Computed values

Task: estimate the rev-vdW-DF2 result for LaPdGeC in P4/nmm.
Answer: average volume per atom 18.3 A^3/atom

Q: What does PET-OMat-S (machine-learned potential) give for intermetallic CaRhNi in Imma, No. 74?
A: The bulk modulus B0 is 106 GPa.

Task: estimate the rVV10 result for InP (indium phosphide) in P4/nmm, No. 129.
Answer: average volume per atom 23.5 A^3/atom
Measurements on InP (F-43m) find a volume of 25.41 Å³/atom (diffraction).

Task: estimate the LDA result for intermetallic Ni3ZnAl2 in P4/mmm, No. 123.
Answer: ΔHf -0.58 eV/atom

Q: What does AM05 give for MAX-phase Mo2GaC (uniaxially strained by -2% along [1-100])?
A: The average volume per atom is 12.8 A^3/atom.

Task: estimate the r2SCAN result for Pd3Si2 (palladium silicide) in R-3m, No. 166.
Answer: mean density of states in a window of roughly ±0.2 eV centred on EF 0.441 states/eV per atom

Q: What does LDA give for intermetallic HfTiMoCu in P4mm, No. 99?
A: The mean density of states in a window of roughly ±0.2 eV centred on EF is 0.918 states/eV per atom and the Fermi-surface average of vF is 3.447 10⁵ m/s.

Task: estimate the HSE06 result for NbNi5 in F-43m (at 2 GPa) (remark: without LO-TO splitting).
Answer: top zone-centre optical mode 458 cm⁻¹

Task: estimate the SOGGA result for intermetallic MgPt2In in P4/mmm, No. 123.
Answer: ΔHf -0.61 eV/atom

Q: What does PBEsol give for ordered In0.5Ga0.5As in Cm, No. 8?
A: The highest Γ-point phonon frequency of the simulation cell is 255.4 cm⁻¹ and the excess enthalpy over a mechanical mixture of P63mc InAs and P63mc GaAs is 7.813 meV per atom.

Q: What does PBEsol give for C54 TiSi2 in Fddd (+2.4% uniaxial strain along [100], other dimensions held)?
A: The lowest optical phonon frequency at Γ (imaginary shown as negative) is 174.3 cm⁻¹.

Q: What does r2SCANh give for ScInZnSe3 (scandium indium zinc selenide) in Cmcm, No. 63 ((010)-plane biaxial strain: +2%)?
A: The theoretical direct gap Eg,dir is 2.006 eV, the E_strain is 5.291 meV per atom and the average in-plane normal stress (+ tensile, − compressive) is 1.658 GPa.

Q: What does LDA give for intermetallic VMnGa in I4mm, No. 107 (uniaxially strained by +1.5% along [001])?
A: The mean density of states in a window of roughly ±0.2 eV centred on EF is 1.028 states/eV per atom, the Fermi-surface average of vF is 2.121 10⁵ m/s, the E_strain is 1.534 meV per atom and the uniaxial stress σ (positive in tension) is 2.968 GPa.

Task: estimate the LDA result for Mg2LaTaO6 (magnesium lanthanum tantalum oxide) in R-3, No. 148 (remark: doubtful: it includes the strain energy of another functional's geometry).
Answer: ΔHf -3.27 eV/atom

Q: What does HSE06 give for Cs3AgTe in P63/m?
A: The theoretical band gap is 0.00 eV.

Q: What does HSE06 give for Fe7Al2 in P-3m1 (at 3 GPa)?
A: The theoretical band gap is 0.00 eV.

Q: What does PBEsol give for intermetallic HfRu2Al in R-3m, No. 166?
A: The average volume per atom is 14.9 A^3/atom.

Q: What does SevenNet-0 (machine-learned potential) give for intermetallic Hf2V3Co in R-3m, No. 166 (uniaxial ε_[11-20] = +2%, ε⊥ = 0) (remark: without LO-TO splitting)?
A: The top zone-centre optical mode is 231 cm⁻¹.

Task: estimate the PBEsol result for AlNbO4 (aluminum niobium oxide) in I-4m2, No. 119 (I-4m2 symmetry prior to optimization).
Answer: bulk modulus B0 184 GPa

Q: What does r2SCAN give for AuZn5 in P-62m (-0.5% biaxial strain in the (0001) plane) (remark: without LO-TO splitting)?
A: The top zone-centre optical mode is 205 cm⁻¹.

Task: estimate the BEEF-vdW result for Ge4S7O in Cm, No. 8 (remark: doubtful: the cell and its end members may not have kept one structure).
Answer: excess enthalpy over a mechanical mixture of P63mc GeS2 and P63mc GeO2 62.27 meV per atom

Q: What does PBEsol+DMFT give for PbMnF6 in R-3m?
A: The largest screened d-shell local moment in the paramagnetic phase is 2.941 μ_B and the largest instantaneous d-electron local moment is 3.095 μ_B.

Task: estimate the r2SCAN+rVV10 result for intermetallic CaNi3ZnAl in P2/m, No. 10.
Answer: average volume per atom 14.6 A^3/atom

Task: estimate the r2SCAN result for Ca2HfZrSb4 in P2/m.
Answer: lowest optical phonon frequency at Γ (imaginary shown as negative) 61.04 cm⁻¹